Computed values

Experimentally, unstrained Gd2O2Se (P-3m1) has a volume of 17.81 Å³/atom (diffraction). SevenNet-l3i5+D3(BJ) (machine-learned potential) gives Gd2O2Se (gadolinium oxyselenide) (P-3m1, trigonal) ([0001] axis strained uniaxially by -0.75%) a volume of 17.7 Å³/atom.
EAM (force field) predicts that CoFe4 (R-3m, rhombohedral) (under biaxial strain of -3.6% in the (0001) plane) has a volume of 11.0 Å³/atom.
DFT (LDA) gives Ba2ScGaO4F2 (I4/mmm) a volume of 13.1 Å³/atom.
As measured, unstrained Cu2ZnSnSe4 (I-42m) has a volume of 22.93 Å³/atom (diffraction). PET-OMat-S+D3(BJ) (machine-learned potential) gives kesterite-type copper zinc tin selenide (under biaxial strain of -1% in the (001) plane) a volume of 22.7 Å³/atom.
PET-OMat-S (machine-learned potential) gives Ni7FeMn6 (P4/mmm, tetragonal) a volume of 12.2 Å³/atom.
DFT (LDA) predicts that ordered CuIn0.5Ga0.5S2 (I-4, tetragonal) has a volume of 19.1 Å³/atom.
DFT-r2SCAN gives Pt5PdGeSi5 (Pm, monoclinic) a volume of 14.7 Å³/atom.
DFT-r2SCAN gives VW2Ge2Si4 (C2/m, monoclinic) a volume of 13.7 Å³/atom.
DFT (LDA) predicts that ordered Ge0.25Si0.75 (P-4m2, tetragonal) has a volume of 20.1 Å³/atom.
Experimentally, PdCu3 (Pm-3m) has a volume of 12.56 Å³/atom (diffraction). EAM (force field) predicts that L12 PdCu3 (Pm-3m) has a volume of 12.7 Å³/atom.
PET-OMAD-S (machine-learned potential) predicts that NbTi2VSi8 (Amm2, orthorhombic) has a volume of 13.8 Å³/atom.
PET-OMat-S+D3(BJ) (machine-learned potential) gives SnCdCu2O4 (P-3m1, trigonal) (under 2 GPa pressure) a volume of 12.5 Å³/atom.